First-principles data

Cl3La3O6W (P63/m, hexagonal) was studied in r2SCAN, where its ⟨ħω_LO⟩ equals 51 meV.
AlO4Sb (I41md, tetragonal) was studied in r2SCAN, where its average on-site force constant of Al equals 286 N/m, its average on-site force constant of Sb equals 629 N/m and its average on-site force constant of O equals 283 N/m.
Within r2SCAN, NaS2Tb (R-3m, rhombohedral) is found to have an rms thermal displacement of Na atoms parallel to c at 298 K of 0.122 angstrom, a Na RMS displacement ⊥ c at 298 K of 0.136 angstrom, an rms thermal displacement of Tb atoms parallel to c at 298 K of 0.098 angstrom, a Tb RMS displacement ⊥ c at 298 K of 0.078 angstrom, an rms thermal displacement of S atoms parallel to c at 298 K of 0.093 angstrom and a S RMS displacement ⊥ c at 298 K of 0.087 angstrom.
GeP (R3m, rhombohedral) was studied in r2SCAN+rVV10 (remark: without LO-TO splitting), where its highest-frequency Γ mode without LO–TO splitting equals 379 cm⁻¹. Measurements on GeP (C2/m) find a highest zone-centre phonon of 375 cm⁻¹ (single crystal, polarised Raman).
Within r2SCAN, Ca3InNa3P4 (P63mc, hexagonal) (at 300 K) is found to have a frequency at 50% cumulative lattice thermal conductivity of 36 cm⁻¹ and a frequency at 90% cumulative lattice thermal conductivity of 169 cm⁻¹.
Within r2SCAN, F2O4Pb2S (C2/c, monoclinic) is found to have a frequency ω of the strongest infrared-active mode of 1057 cm⁻¹, an intensity of the strongest IR band of 1492 km/mol, a sum of IR intensities of 5928 km/mol and a highest longitudinal-optic (LO) polar mode frequency of 1179 cm⁻¹.
Cu3MnSe4 (I-42m, tetragonal) was studied in r2SCAN (remark: without LO-TO splitting), where its highest-frequency Γ mode without LO–TO splitting equals 248 cm⁻¹.
Within r2SCAN and HSE06, IrO12P3Ta (P1, triclinic) is found to have a static dielectric constant ε_0 of 9.8.
Within r2SCAN+rVV10 and r2SCAN, In2AlAs3 (I-4m2) is found to have a frequency ω of the strongest infrared-active mode of 330 cm⁻¹, an intensity of the strongest IR band of 627 km/mol, a sum of IR intensities of 1539 km/mol and a highest longitudinal-optic (LO) polar mode frequency of 362 cm⁻¹.
Within r2SCAN+U, Bi2MnO6Ti (R3, rhombohedral) (at 300 K) is found to have a κ_L of 2.3 W/m·K, a κ_lat without phonon-isotope scattering of 2.3 W/m·K, a lattice thermal conductivity at a grain size of 100 nm of 1.9 W/m·K, a thermal diffusivity α (lattice only) of 0.87 mm²/s, an isochoric heat capacity per unit volume of 2.59 MJ/(m³ K) and a heat-capacity-weighted phonon–phonon linewidth in per cent of frequency of 6.0.
BaCr2O4 (Pmmn, orthorhombic) (at 600 K) was studied in r2SCAN+U, where its median phonon mean free path for heat conduction equals 10 nm, its κ-weighted median phonon speed equals 3.7 km s⁻¹ and its median phonon scattering time for heat-carrying modes equals 2.5 ps.
Within r2SCAN, SrCaHfTiO6 (F-43m) (remark: has imaginary modes; without LO-TO splitting) is found to have a highest-frequency Γ mode without LO–TO splitting of 884 cm⁻¹.
Within r2SCAN+rVV10, CdZnSn2As4 (I-4) (at 300 K) is found to have a single-grain lattice thermal conductivity κ_l (a axis, 100 nm grain) of 3.9 W/m·K, an intragrain lattice thermal conductivity along b for a grain size of 100 nm of 3.9 W/m·K and a phonon thermal conductivity in the c direction inside one 100 nm grain of 3.6 W/m·K.
Ca2In2S5 (P-3m1, trigonal) was studied in r2SCAN + spin-orbit coupling (remark: The undoped crystal's own electrons and holes change the coefficient by 10 μV/K or more up to 10¹⁸ per cm³ at 900 K, and the second set's often at heavier doping and lower temperature too. Those values hang on the gap, and on giving electrons and holes the same relaxation time. r2SCAN usually makes a gap too narrow. HSE06 gives these bands a gap of 1.64 eV), where its Seebeck coefficient S_a of the undoped material at 600 K equals -620 uV/K, its Seebeck coefficient S_a of the undoped material at 900 K equals -420 uV/K, its undoped c-axis Seebeck coefficient at 600 K equals -981 uV/K and its undoped c-axis Seebeck coefficient at 900 K equals -650 uV/K.
Within r2SCAN, NaS2 (I-42d, tetragonal) is found to have an elastic stiffness constant C11 of 37.4 GPa, an elastic stiffness constant C12 of 17.0 GPa, an elastic stiffness constant C13 of 15.7 GPa, an elastic stiffness constant C33 of 33.5 GPa, an elastic stiffness constant C44 of 9.1 GPa and an elastic stiffness constant C66 of 10.2 GPa.
Within r2SCAN, beta-AlF3 is found to have a static dielectric constant ε_0 of 4.2. In the lab, AlF3 (R-3c) shows a static permittivity of 6.